Calculated properties

Q: What does r2SCAN meta-GGA give for Ba3Y4O9 (R3)?
A: The density is 5.55 g/cc, the decomposition energy (negative if stable) is 11 meV atom⁻¹ and the atomization energy per atom is 6.48 eV/atom.

Q: What does r2SCAN+D4 give for BiCl3 (Pca21)?
A: The average volume per atom is 28.9 A^3/atom.
Experiment gives BiCl3 (Pna21) a volume of 27.58 Å³/atom (diffraction).

Q: What does r2SCAN meta-GGA give for LiBe3O2F3 (I-4m2)?
A: The net spin moment is 0.00 μ_B/atom.

Task: estimate the DFT (PBE) result for BaBe(BF4)F3 (P21).
Answer: formation energy from the elements -3.33 eV/atom

Task: estimate the r2SCAN meta-GGA result for CsCd4Bi3 (P4/mmm) (no spin).
Answer: average volume per atom 34.3 A^3/atom

Task: estimate the r2SCAN+rVV10 result for CsInBr4 (Cmc21).
Answer: density 4.34 g/cc, decomposition energy (negative if stable) 64 meV atom⁻¹ and atomization energy per atom 2.91 eV/atom

Task: estimate the r2SCAN meta-GGA result for Ni2Os(CN)6 (P-31m).
Answer: theoretical lowest direct bandgap 2.06 eV

Q: What does r2SCAN+rVV10 give for Tl3PaS4 (I-43m)?
A: The formation energy from the elements is -0.83 eV/atom.